SnGe3SSe3 (Pm), +3% uniaxial strain along [001] / rev-vdW-DF2 / mean electron mass 0.26 electron masses
InB2N2P (P3m1, trigonal) / MACE-MPA-0 (machine-learned potential) (remark: doubtful: it relaxed to a cell whose proportions differ from the given one's by over 8%) / energy of formation -0.03 eV per atom
WSSe (P-6m2, hexagonal) / PBE+D3(BJ) / computed smallest direct gap 0.968 eV [measured: WSSe (alloy, P63/mmc): optical gap = 1.77 eV (1 layer, micro-photoluminescence peak)]
CoNiSi4 (P4/mmm), -4.5% biaxial strain in the (001) plane / DFT (PBEsol) / lattice constant a 3.604 Å / lattice constant c 5.646 Å / density 5.206 g/cm³ / mean distance to the nearest neighbour 2.277 Å / shortest distance from Co to its first shell of neighbours 2.271 Å / longest distance from Co to its first shell of neighbours 2.271 Å
Zr3GeO8 (P2/m, monoclinic) / DFT-LDA / hole mass (harmonic mean over directions) 1.964 m_e
Ge3SnTi2O9 (P4/mmm, tetragonal) / DFT (PBE) / mean electron mass 0.30 electron masses
Al7P4As2Sb (Cm) / PBE+D3(BJ) / computed smallest direct gap 0.727 eV
ordered Ga0.25Al0.75N (Cc, monoclinic) / SevenNet-0 (machine-learned potential) / energy relative to the Pm order -0.196 meV/atom